Formula  Space group  Case  Theory  Remark  Result  expt.
CuNiPTe2  Cmc21  in the PtCuPTe2 lattice  DFT-r2SCAN  -  mean distance to the nearest neighbour 2.517 Å; mean distance from the Ni site to its 6 nearest neighbours 2.556 Å  -
ILi6O5P  F-43m  -  DFT (LDA)  -  lowest optical phonon at the zone centre (negative if imaginary) 126.6 cm⁻¹  -
In3Ga3P2As4  P3m1  -  DFT-PBEsol  -  shear modulus (Hill average) 33.74 GPa; Young's modulus (Hill average) 86.02 GPa; elastic constant C11 111.4 GPa; elastic constant C12 44.76 GPa; elastic constant C13 31.29 GPa; elastic constant C33 135.4 GPa  -
ordered KZr0.5Ti0.5O3  Cm  uniaxial strain ε = +0.8% along [100]  GW (G0W0@r2SCAN)  -  calculated smallest direct gap 4.622 eV  -
HfMgN2  P3m1  -  vdW-DF-C09  -  volume 12.5 Å³ per atom  -
LaNi4Ag  F-43m  on the lattice of LaPt4Ag  PET-OMat-S (machine-learned potential)  -  shear modulus (Hill average) 6.74 GPa; Young's modulus (Hill average) 18.49 GPa; elastic constant C11 44.51 GPa; elastic constant C12 13.65 GPa; elastic constant C44 3.58 GPa; Poisson's ratio (Hill average) 0.371  -
S3SeSnTa  Pm  -  EV93  -  calculated band gap 0.00 eV  -
FrLiHgS2  I-4m2  -  PET-MAD-S 1.6 (machine-learned potential)  -  formation energy -1.02 eV per atom  -
B2PbSe6Sr  R-3  -  DFT (LDA)  -  density of states within about 0.2 eV of the Fermi level 0.235 states/eV per atom  -
BiCu2ScSe4  Amm2  -  DFT-HSE06  -  calculated band gap 1.13 eV  -
Bi4MgO8  P-1  -  r2SCAN+D3(BJ)  -  calculated band gap 0.83 eV  -
C16H12N8Se2  P-1  external pressure of 1.5 GPa  PET-MAD-S 1.6+D3(BJ) (machine-learned potential)  -  volume 9.6 Å³ per atom  -
Au2EuMg2  I4/mmm  -  MACE-MPA-0 (machine-learned potential)  -  formation energy -0.64 eV per atom  -
RbSrRhF6  F-43m  -  DFT-r2SCAN  doubtful  hole mass (harmonic mean over directions) 5.460 m_e  -
C26H8Br2F14N2O4  P-1  -  rVV10  -  bulk modulus 14 GPa  -
NpSe  Pm-3m  -  DFT-PBEsol  -  elastic constant C12 64.40 GPa; elastic constant C44 53.28 GPa; largest spin moment on one atom 4.242 μB; Poisson's ratio (Hill average) 0.276; longitudinal speed of sound in a polycrystal 3.585 km/s; transverse speed of sound in a polycrystal 1.996 km/s  NpSe (Fm-3m): ordered moment = 1.3 μB (for Np)
GaGeMn  P4/nmm  +2.4% biaxial strain parallel to (001)  rSCAN  doubtful  energy relative to the unstrained cell -0.325 meV/atom; mean in-plane stress, positive in tension 0.424 GPa  -
As2Cd6Sr  P4/mmm  external pressure of 3 GPa  DFT (LDA)  doubtful  density of states within about 0.2 eV of the Fermi level 0.360 states/eV per atom  -
Xe  P63/mmc  -  PBEsol+D3  -  volume 53.7 Å³ per atom  -
CrZn  P4/mmm  -  vdW-DF-cx+SOC  not the ground state; doubtful  calculated band gap 0.00 eV  -
Pt2S6Ti  P-31m  -  DFT-r2SCAN  doubtful: it includes the strain energy of another functional's geometry  formation energy -0.75 eV per atom  -
LiAgAl2Sn2Se8  Imm2  +0.5% uniaxial strain along [001]  DFT-PBEsol  -  volume 23.3 Å³ per atom  -
GdPd2Si2  I4/mmm  uniaxial strain ε = -1.5% along [001]  HSE03  -  magnetic moment 1.41 μB per atom  -
Pb5SnSe6  P-3m1  +3% biaxial strain in the (11-20) plane, other dimensions held  DFT-HSE06  doubtful: two programs disagree under PBEsol  energy relative to the unstrained cell 18.82 meV/atom  -
Lu3NiAl3Ge2  P-62m  on the lattice of Y3NiAl3Ge2  DFT-PBEsol  -  density of states within about 0.2 eV of the Fermi level 0.470 states/eV per atom  -
Nb5W4  I4/mmm  -0.5% biaxial strain in the (001) plane  DFT-r2SCAN  -  lattice constant a 9.681 Å; lattice constant c 3.240 Å; density 13.12 g/cm³; mean distance to the nearest neighbour 2.769 Å; shortest distance from Nb to its first shell of neighbours 2.772 Å; longest distance from Nb to its first shell of neighbours 3.321 Å  -
B3In2N3P2  I-4m2  -  rSCAN  -  density of states within about 0.2 eV of the Fermi level 0.284 states/eV per atom  -
Co4Cu3Ru  Cm  in the Rh3Co4Ru lattice  DFT-HSE06  -  calculated band gap 0.00 eV  -
BeNa2P2Sn  P3m1  -  DFT-PBEsol  -  electron effective mass 0.40 electron masses  -
Cu3AgAl3  P1  P1 order with 50% unlike pairs  DFT-HSE06  -  calculated band gap 0.00 eV  -
AgCo2Cu4Ru  R-3m  -  DFT-r2SCAN  -  volume 12.5 Å³ per atom  -
Nb2Ta5  R-3m  -  PBEsol+DMFT  -  largest lasting moment of a d shell in the paramagnet 0.138 μB; largest instantaneous moment of a d shell 1.736 μB; mass enhancement of the quasiparticles 1.035  -